According to DFT (r2SCAN), CSi₄ in No. 44 (+1.5% isotropic strain within the (001) plane) has a volume of 15.9 Å³ per atom.

At the hybrid DFT (HSE06) level, ZrV2N in P4/nmm shows a volume of 12.8 Å³ per atom.

According to DFT (PBEsol), wurtzite InAs in P63mc (-0.8% biaxial strain in the (10-10) plane) has a volume of 27.8 Å³ per atom. As measured, unstrained InAs (F-43m) has a volume of 27.79 Å³/atom (diffraction).

At the r2SCAN+rVV10 level, C17Fe5PdO16 in P-1 shows a volume of 14.0 Å³ per atom.